[LDA] Ta3IrO8 (space group P2/m) (remark: doubtful): density of states within about 0.4 eV of the Fermi level = 0.322 states/eV per atom
[WC] TiGe3C4 (space group P3m1) (remark: doubtful: it includes the strain energy of another functional's geometry): formation energy = 0.30 eV per atom
[revPBE+D3(BJ)] Au3Bi3In2Sn (space group P3m1): density of states within about 0.2 eV of the Fermi level = 0.427 states/eV per atom
[PBE+D3(BJ)] W2SeTe3 (space group P3m1), at 6 GPa: change in volume = -8.308 %
[PBE] CeNi4Si (space group Cmmm): lattice constant a = 5.079 Å, lattice constant b = 8.175 Å, lattice constant c = 4.023 Å, density = 8.011 g/cm³, mean distance to the nearest neighbour = 2.466 Å
[PBE] gamma-TiCu (space group P4/nmm), +1% biaxial strain in the (100) plane, other dimensions held (remark: doubtful: it includes the strain energy of another functional's geometry): energy relative to the unstrained cell = -7.568 meV/atom
[PET-OMAD-S (machine-learned potential)] GeSiC2 (space group R3m): formation energy = 0.06 eV per atom
[r2SCAN+D3(BJ)] bismuth sulfide (Bi2S3) (space group R-3m), (0001) biaxial strain, ε = -0.75%: volume = 25.9 Å³ per atom; vs observed: unstrained Bi2S3 (Pnma): volume 24.91 Å³/atom (diffraction)
[GLLB-SC] Ag2LiCl2Br (space group P3m1), (0001) biaxial strain, ε = +1.5%: electron effective mass = 0.33 electron masses
[GW (G₀W₀@PBEsol)] MoSTe (space group R3m), (0001) biaxial strain, ε = +3.6%: calculated band gap = 0.41 eV
[PET-OMAD-S (machine-learned potential)] Al4Bi2AsSb (space group P-42m): lowest optical phonon at the zone centre (negative if imaginary) = 43.34 cm⁻¹
[GFN1-xTB (tight binding)] WMoSe4, sheet, -0.75% uniaxial strain in its plane, at right angles to a shortest lattice vector: energy relative to the unstrained cell = 0.502 meV/atom, uniaxial stress, positive in tension = -0.685 N/m
[r2SCAN] Ga2BP3 (space group Imm2), at 20 GPa: volume = 14.8 Å³ per atom
[PBE] cristobalite-type boron phosphate: electron effective mass = 0.58 electron masses
[r2SCAN] SnGeSi10 (space group Cm): shortest distance from Sn to its first shell of neighbours = 2.541 Å, longest distance from Sn to its first shell of neighbours = 2.565 Å
[GFN1-xTB (tight binding)] Ga5PAs4 (space group I-4): shear modulus (Hill average) = 30.31 GPa, Young's modulus (Hill average) = 77.57 GPa, elastic constant C11 = 93.41 GPa, elastic constant C12 = 38.42 GPa, elastic constant C13 = 44.37 GPa, elastic constant C33 = 86.76 GPa
[r2SCAN+rVV10] Pb3GeSn2 (space group I-4m2), at 3 GPa: density of states within about 0.2 eV of the Fermi level = 0.134 states/eV per atom
[AM05] aluminum phosphate (AlPO4) (space group I-4), uniaxial [110] strain of +2.4%, laterally clamped (remark: doubtful): hole mass (harmonic mean over directions) = 9.181 m_e
[MACE-MPA-0 (machine-learned potential)] InAlPAs (space group R3m): volume = 24.9 Å³ per atom
[LDA] Pb2SSe (space group P4/nmm): volume = 26.8 Å³ per atom
[BLYP] Li3PbGaTe4 (space group P-43m) (remark: doubtful: the gap is so narrow that the bands may be inverted): electron effective mass = 0.25 electron masses
[r2SCAN] Ca2SnZrO6 (space group Fm-3m): density = 4.781 g/cm³, mean distance to the nearest neighbour = 2.190 Å, lattice constant a = 8.125 Å, mean distance from the Ca site to its 12 nearest neighbours = 2.873 Å
[PBE] GaGe2BiSe5 (space group P3m1): density of states within about 0.2 eV of the Fermi level = 0.284 states/eV per atom
[r2SCAN] MgZn3O4 (space group Pc): volume = 11.9 Å³ per atom
[PBEsol] matlockite-type SrFCl (space group P4/nmm), under biaxial strain of +2.4% in the (001) plane, other dimensions fixed: electron effective mass = 0.45 electron masses
[LDA] W3MoO12 (space group P4), (001) biaxial strain, ε = +0.75% (remark: doubtful: the gap is so narrow that the bands may be crossed or inverted): calculated smallest direct gap = 0.131 eV
[PBE0@PBE] SnSi3O8 (space group P3m1): calculated band gap = 5.75 eV
[LDA] mohite (dicopper tin trisulfide), uniaxial [010] strain of -2.4%, laterally clamped: energy relative to the unstrained cell = 4.762 meV/atom, uniaxial stress, positive in tension = -3.381 GPa
[PBE] Ta3FeS6 (space group P6322), AFM, alternating (0001) planes: lattice constant a = 5.734 Å, lattice constant c = 11.68 Å, density = 7.899 g/cm³, mean distance to the nearest neighbour = 2.360 Å; vs observed: Ta3FeS6 (ordered 2s-NbS2 superstructure, P6322): a = 5.739, c = 12.289 Å (X-ray powder diffraction)
[PBE] In5PAs2Sb2 (space group R3m), (0001) biaxial strain, ε = +3%: energy relative to the unstrained cell = 15.28 meV/atom, mean in-plane stress, positive in tension = 2.454 GPa
[r2SCAN+D4] sodium iodide (NaI) (space group I41/amd): volume = 37.1 Å³ per atom; vs observed: NaI (Fm-3m): volume 33.90 Å³/atom (diffraction)
[LDA] Ca2AuGaO4 (space group P4/mmm): density of states within about 0.2 eV of the Fermi level = 0.147 states/eV per atom